Calculated properties

rock-salt ZnO in No. 225, uniaxial strain ε = -1% along [111] by GGA-PBEsol → V/N 9.7 Å^3/atom [measured: unstrained ZnO (P63mc): volume 11.90 Å³/atom (298 K, diffraction)]
cubic Sc-Pt compound ScPt₇ in No. 225 by TM → V/N 15.3 Å^3/atom
orthorhombic Ti-Nb-Ru-Ga compound TiNbRu₃Ga in No. 38, uniaxial strain ε = +3% along [001] by r²SCAN+D3(BJ)-ATM → V/N 14.6 Å^3/atom
rutile SnO₂ in No. 136, -0.75% (100) biaxial strain by rigid-ion Morse (force field) → V/N 11.9 Å^3/atom [measured: unstrained SnO2 (P42/mnm): volume 11.92 Å³/atom (diffraction)]
Pd6AgAu3Sn2 in Cm by r²SCAN → V/N 16.6 Å^3/atom
tetragonal beryllium mercury zinc selenide BeHg₂Zn₂Se₅ in No. 119 by mBEEF → V/N 24.2 Å^3/atom
cubic rubidium bismuth selenide Rb₃BiSe₄ in No. 217 by LDA → V/N 32.3 Å^3/atom
orthorhombic TiMoSiGe in No. 25 by PET-OMAD-S (machine-learned potential) → V/N 15.2 Å^3/atom
orthorhombic LaTaN₂O in No. 26 by GGA-PBEsol → V/N 13.1 Å^3/atom
tetragonal Ca-Mg-Cd-Al compound Ca₃MgCdAl in No. 139 by mBEEF → V/N 28.6 Å^3/atom
CsH2As in C2 by r²SCAN → V/N 24.0 Å^3/atom
orthorhombic palladium nickel germanide PdNiGe₂ in No. 26 by r²SCAN+rVV10 → V/N 14.5 Å^3/atom
HfSnS2Se2 in P-1 by r²SCAN+D3(BJ) → V/N 24.6 Å^3/atom
stannite-type Cu₂ZnSiS₄ by vdW-DF2 → V/N 19.9 Å^3/atom [measured: Cu2ZnSiS4 (Pmn21): volume 18.26 Å³/atom (296 K, diffraction)]
orthorhombic ordered Si₀.₅Sn₀.₅ in No. 51, 4 GPa by MACE-MPA-0 (machine-learned potential) → V/N 25.8 Å^3/atom
hexagonal Mg-Ga compound Mg₂Ga in No. 189 by r²SCAN → V/N 19.6 Å^3/atom [measured: Mg2Ga (P-62c): volume 20.15 Å³/atom (diffraction)]